Computed values

revTPSS predicts that Ni2HfGa (Fm-3m) has an atomic volume of 13.4 Å^3/atom. Experiment gives it a volume of 13.81 Å³/atom (diffraction).
DFT-r2SCAN gives ScTiN2 (P4/mmm) an atomic volume of 10.3 Å^3/atom.
DFT-r2SCAN predicts that Hf2ZrN4 (Cmcm) has an atomic volume of 12.0 Å^3/atom.
DFT-r2SCAN gives InGa3Ge2S2 (Pc) an atomic volume of 23.4 Å^3/atom.